Ga3AsSb2 (Cc), P1 site ordering by PET-MAD-S 1.6 (machine-learned potential) => mean atomic volume 26.7 Å³/atom
ordered CsPbBr1.5Cl1.5 (R-3m), biaxial ε_∥ = +2%, (0001) plane by DFT-PBEsol => total energy per atom referenced to zero strain 1.895 meV/atom, mean in-plane stress (negative in compression) 0.442 GPa
CeAl4 (I4/mmm) by DFT-PBE => net spin moment 0.14 μB per atom
B1 lead selenide by GW (G₀W₀@PBE) => calculated bandgap 0.59 eV; vs observed: band gap 0.27 eV (approximate)
LiAgCl2 (P4/mmm) by DFT-PBEsol => Θ_D (elastic) 226.5 K
BaBPF10 (P-62m), biaxial ε_∥ = +1.5%, (0001) plane by PET-OMAD-S (machine-learned potential) => total energy per atom referenced to zero strain 0.613 meV/atom, mean in-plane stress (negative in compression) 0.426 GPa
ordered Si0.5Ge0.5 (R3m) by GFN1-xTB (tight binding) => mean atomic volume 23.1 Å³/atom
barium zirconate (BaZrO3) (P4mm), at a pressure of 8 GPa by DFT-PBEsol => calculated minimum direct band gap 3.357 eV; vs observed: BaZrO3 (cubic perovskite, Pm-3m) at ambient pressure: smallest direct gap 5.3 eV (Gamma-Gamma)
LiTaO3 (Pnma) by SevenNet-l3i5 (machine-learned potential) => heat of formation -2.60 eV/atom; vs observed: LiTaO3 (hexagonal, R3c): formation enthalpy -1419.2 kJ/mol (298 K)
TiSiC2 (R3m), biaxial ε_∥ = -1.5%, (0001) plane by PET-OMat-S+D3(BJ) (machine-learned potential) (remark: without LO-TO splitting) => highest phonon wavenumber at q = 0 (without LO–TO splitting) 770 cm⁻¹
cubic Laves phase MgZn2 by DFT-r2SCAN => mean atomic volume 16.0 Å³/atom; vs observed: MgZn2 (P63/mmc): volume 16.23 Å³/atom (diffraction)
FeNi2Sn3 (Cmmm) by MACE-MPA-0 (machine-learned potential) => heat of formation -0.13 eV/atom
Pb2SnTiO6 (P4mm) by DFT (LDA) (remark: doubtful: it includes the strain energy of another functional's geometry) => heat of formation -2.15 eV/atom
InGaAlAs3 (P3m1), biaxial ε_∥ = -3%, (0001) plane by MACE-MPA-0 (machine-learned potential) => mean atomic volume 24.5 Å³/atom
cubic tungsten trioxide by DFT-PBEsol => mean atomic volume 13.6 Å³/atom; vs observed: WO3 (P21/c): volume 13.22 Å³/atom (diffraction)
ordered Ta0.5Nb0.5C (P4/mmm) by MACE-MPA-0 (machine-learned potential) (remark: without LO-TO splitting) => highest phonon wavenumber at q = 0 (without LO–TO splitting) 538 cm⁻¹
MgSiN2 (R-3m) by SevenNet-0+D3(BJ) (machine-learned potential) => mean atomic volume 8.4 Å³/atom
GdCo4B4 (P4_2/nmc) by PBE+U => mean atomic volume 9.8 Å³/atom
SnPtS3Se (P3m1), -0.8% biaxial strain in the (0001) plane by GLLB-SC => calculated bandgap 1.17 eV
ordered In0.5Ga0.5N (Cm), biaxial ε_∥ = -0.75%, (010) plane by GFN1-xTB (tight binding) => mean atomic volume 14.8 Å³/atom
AgCuGa2Se4 (I-4), +2% biaxial strain in the (001) plane, other dimensions held by DFT-PBE => total energy per atom referenced to zero strain 6.689 meV/atom, mean in-plane stress (negative in compression) 2.164 GPa
Rb3MgFe2F9 (P6_3/mmc) by PBE+U => net spin moment 0.53 μB per atom
SbVSe2Te2 (P2/m), biaxial ε_∥ = +1%, (100) plane by DFT-PBEsol (remark: doubtful) => total energy per atom referenced to zero strain 1.566 meV/atom
VO2(B) (C2/m) by DFT (LDA) => density of states N(E) averaged over approximately E_F ± 0.4 eV 0.510 states/eV per atom, spin polarization near E_F 60.27 %